Formula; Symmetry; Method; Result; expt.
RbKBr6; P2/m, monoclinic; r2SCAN; net magnetization 0.00 μB per atom; -
Ga(NO2)(NO3)4; C2; HSE06; computed minimum vertical gap between the valence and conduction bands 3.68 eV; -
Nb2Se; P4/nmm, tetragonal; r2SCAN; average volume per atom 19.6 Å³ per atom; Nb2Se (C2/m): volume = 18.51 Å³/atom (diffraction)
K2NbO3F; I4mm, tetragonal; PBEsol; average volume per atom 15.2 Å³ per atom; -